{"formula": "(100) Cu2Sb-type AlMnGe surface", "sg": "P4/nmm, #129", "case": "9.6 Å film", "xc": "PBE", "mean density of states in a window of roughly ±0.2 eV centred on E_F [states/eV per atom]": 0.546, "spin polarization near E_F [%]": -13.31, "maximum spin magnetic moment on a single atom [μB]": 2.537}
{"formula": "TiSe", "sg": "P63/mmc, #194", "xc": "PBEsol", "cell volume per atom [Å^3/atom]": 16.5, "observed": "volume = 17.06 Å³/atom (diffraction)"}
{"formula": "Ag3TeS3Cl", "sg": "R3m", "xc": "PBE", "average electron effective mass [mₑ]": 0.25}
{"formula": "Al2Ga3InP6", "sg": "P-4m2, #115", "case": "neutral Al antisite on the P site (site 1 of 3), 24-atom cell, from the pure elements", "xc": "r2SCAN", "remark": "doubtful: it includes the strain energy of another functional's geometry", "formation enthalpy [eV]": 3.88}
{"formula": "(11-20) RuMo surface", "sg": "P-6m2, #187", "case": "12.3 Å film", "xc": "revPBE", "mean density of states in a window of roughly ±0.2 eV centred on E_F [states/eV per atom]": 0.899}
{"formula": "CrSBr", "sg": "Pmmn, #59", "case": "sheet, 2 layers", "xc": "MS2", "ionization potential (IP) [eV]": 6.44}
{"formula": "(100) In2AuNi3 surface", "sg": "I4mm, #107", "case": "7.8 Å film", "xc": "r2SCAN", "mean density of states in a window of roughly ±0.2 eV centred on E_F [states/eV per atom]": 0.684}
{"formula": "(010) Zn2CdMgTe4 surface", "sg": "Cm, #8", "case": "9.0 Å film", "xc": "PBE", "ionization potential (IP) [eV]": 5.40}
{"formula": "(11-20) IrMo surface", "sg": "P-6m2, #187", "case": "9.6 Å film", "xc": "PBE", "calculated E_g [eV]": 0.00, "observed": "bulk IrMo (Pmma): band gap = 0 eV (a metal, no gap)"}
{"formula": "2H-WSSe", "xc": "LDA", "calculated lowest direct band-gap energy E_dir [eV]": 1.704, "observed": "WSSe (alloy, P63/mmc): optical gap = 1.77 eV (1 layer, micro-photoluminescence peak)"}
{"formula": "(11-20) CGeSi6 surface", "sg": "P3m1, #156", "case": "9.2 Å film", "xc": "PBE", "surface energy γ [J/m^2]": 0.61}
{"formula": "W3MoTe8", "sg": "Pm", "xc": "rev-vdW-DF2", "formation energy [eV per atom]": -0.06}